In experiments on TiO2 (Pbcn), a = 4.531, b = 5.501, c = 4.906 Å (powder, on the paper's own axes) and the density is 4.39 g/cm³ (srilankite). We ran LDA on columbite titania and found that its a-axis lattice constant is 4.505 Å, its length of lattice vector b is 5.445 Å, its length of lattice vector c is 4.854 Å, its ρ$_{calc}$ is 4.455 g/cm^3, its mean nearest-neighbour distance is 1.863 Å and its min. internuclear distance is 1.863 Å.
We ran PBE on Se substituting for I (Se$_{\mathrm{I}}$) in trigonal Sr$_{2}$H$_{3}$I [P$\bar{3}$m1, No. 164] (1 of 4 replaced) and found that its a-axis lattice constant is 4.238 Å, its length of lattice vector c is 7.515 Å, its mean dopant–neighbour distance over the 20 closest atoms is 3.738 Å and its change in average atomic volume is -3.116 %.
When Ta substituting for W in W2MoN3 [P-6m2] (1 in 8) is calculated with r2SCAN, the a-axis lattice constant is 2.871 Å, the length of lattice vector c is 8.675 Å, the mean dopant–neighbour distance over the 6 closest atoms is 2.181 Å and the change in average atomic volume is 0.776 %.
We ran PBEsol on As substituting for S (As$_{\mathrm{S}}$) (site 2 of 2) in trigonal Cd$_{2}$SSe [P3m1, No. 156] (x_As = 25%) and found that its a-axis lattice constant is 4.199 Å, its length of lattice vector c is 14.04 Å, its mean dopant–neighbour distance over the 4 closest atoms is 2.642 Å and its change in average atomic volume is 1.189 %.
Experimentally, Ba3GeO5 (tetragonal) has a density of 5.79 g/cm³. When tetragonal Ba$_{3}$GeO$_{5}$ [I4/mcm, No. 140] is calculated with PBEsol, the a-axis lattice constant is 7.233 Å, the length of lattice vector c is 11.59 Å, the ρ$_{calc}$ is 6.186 g/cm^3, the mean nearest-neighbour distance is 2.177 Å and the average nearest-neighbor distance around Ge (CN = 4) is 1.769 Å.
We ran r2SCAN on C substituting for N (C$_{\mathrm{N}}$) (next to 1 Al and 3 In) in trigonal InAlN$_{2}$ [P3m1, No. 156] (x_C = 25%) and found that its a-axis lattice constant is 3.289 Å, its length of lattice vector c is 5.633 Å, its mean dopant–neighbour distance over the 4 closest atoms is 2.127 Å and its change in average atomic volume is 2.000 %.
We ran PBEsol on orthorhombic MnFe$_{2}$Co$_{4}$Ni$_{5}$ [Pmmm, No. 47] and found that its a-axis lattice constant is 3.494 Å, its length of lattice vector b is 3.496 Å and its length of lattice vector c is 10.38 Å.
We ran PBEsol on FeIn2S4 [I41/amd] and found that its a-axis lattice constant is 7.423 Å and its length of lattice vector c is 10.50 Å.